AM05 gives Ba₂PdCu in Amm2, orthorhombic an atomic volume of 30.3 A^3/atom.

HSE predicts that Fe₃MoAl₂ in P3m1, trigonal has an atomic volume of 13.7 A^3/atom.

PET-OMat-S (machine-learned potential) gives SrCaRh₂Zn in Imm2, orthorhombic (remark: without LO-TO splitting) a highest phonon wavenumber at q = 0 (without LO–TO splitting) of 207 cm⁻¹.

GGA-PBEsol predicts that InGa₆P₇ in R3m, rhombohedral has a bulk modulus of 81 GPa.

rVV10 gives Ta₂W₂Se₆TeS in Cm, monoclinic (remark: doubtful: the cell and its end members may not have kept one structure) an excess enthalpy over a mechanical mixture of Pm TaWSe₃Te and Pm TaWSe₃S of 0.085 meV atom⁻¹.

GW (G₀W₀@HSE06) predicts that SnGeSTe in R3m, rhombohedral ((0001) biaxial strain, ε = +1.6%) (remark: doubtful: the gap is so narrow that the bands may be crossed or inverted) has a calculated VBM–CBM gap of 0.09 eV.

r2SCAN+D3(BJ) predicts that IrClBr₃ in Cc, monoclinic has an average nearest-neighbor distance at the 6-coordinate Ir site of 2.451 Å.

r2SCAN+D3(BJ)+SOC predicts that Ba₂Sr₂InGa₃Al₄ in I4mm, tetragonal (remark: doubtful: it includes the strain energy of another functional's geometry) has a formation energy from the elements of -0.44 eV/atom.

r2SCAN+SOC gives EuCu₂Sn₂ in C2/m, monoclinic (constrained to the CaCu₂Sn₂ lattice) a magnetic moment of 1.37 μB/atom.

r²SCAN gives In in R-3m a density of electronic states g(E) within roughly 0.4 eV on either side of the Fermi level of 0.382 states/eV per atom.

PET-OMAD-S (machine-learned potential) predicts that ordered RuGa₀.₅Al₀.₅ in Fm3̄m, cubic (remark: without LO-TO splitting) has a highest phonon wavenumber at q = 0 (without LO–TO splitting) of 320 cm⁻¹.

r²SCAN gives TiHf₂NbC₄ in Pmm2, orthorhombic a density of electronic states g(E) within roughly 0.2 eV on either side of the Fermi level of 0.218 states/eV per atom.

GGA-PBEsol predicts that Ir₄Bi₃SbP₄ in P1, triclinic (remark: doubtful: the gap is so narrow that the bands may be inverted) has a CBM effective mass of 0.29 m₀.

HSE gives wurtz-kesterite Ag₂ZnSiS₄ a calculated VBM–CBM gap of 2.96 eV. In experiments on it, the optical gap is 3.28 eV (at an unstated temperature, by diffuse reflectance spectroscopy).

r²SCAN gives AgSO4 in P-1 (remark: without LO-TO splitting) a highest phonon wavenumber at q = 0 (without LO–TO splitting) of 1099 cm⁻¹. As measured, AgSO4 (beta, monoclinic CuSO4-related, P21/c) has a highest zone-centre phonon of 1184 cm⁻¹ (powder, Raman spectroscopy).

CHGNet 0.3.0 (machine-learned potential) gives tetragonal YC2 in I4/mmm (-1% uniaxial strain along [110]) a frequency of the lowest Γ-point optical mode (negative values denote imaginary frequencies) of 144.2 cm⁻¹.

PBEsol+DMFT gives La₂NiGa in Amm2, orthorhombic a largest lasting magnetic moment of any d shell in the paramagnetic regime of 0.061 Bohr magnetons, a maximum short-time (τ = 0) d-shell moment of 1.016 Bohr magnetons and a mass enhancement m*/m of 1.076.

HISS+SOC predicts that MgSc2HfN4 in P2/m (+1% uniaxial strain along [100]) has an atomic volume of 11.2 A^3/atom.

GGA-PBEsol gives rock salt gallium nitride a calculated VBM–CBM gap of 0.53 eV. In experiments on GaN (2H, P63mc), the band gap is 3.4 eV.

HSE gives L12-ordered Pt₃Co a density of electronic states g(E) within roughly 0.4 eV on either side of the Fermi level of 0.534 states/eV per atom, a spin polarization near the Fermi level of -1.72 % and a maximum site-projected spin moment of 2.495 Bohr magnetons. Experiment gives it an ordered moment of 1.64 μB (Cu3Au type, for Co, atomically ordered).

r²SCAN predicts that magnesium chromate in P2₁/c, monoclinic (constrained to the MgMoO₄ lattice) (remark: without LO-TO splitting) has a highest phonon wavenumber at q = 0 (without LO–TO splitting) of 991 cm⁻¹.

GGA-PBEsol gives TiNbSi₃C₅ in P3m1, trigonal (remark: without LO-TO splitting) a highest phonon wavenumber at q = 0 (without LO–TO splitting) of 792 cm⁻¹.

HSE gives Ta₂RuRh in Fm3̄m, cubic (remark: doubtful: it includes the strain energy of another functional's geometry) a formation energy from the elements of -0.36 eV/atom.

PET-OMat-S (machine-learned potential) predicts that Hg₃Zn₂Se₂Te₃ in R3m, rhombohedral has a bulk modulus of 39 GPa.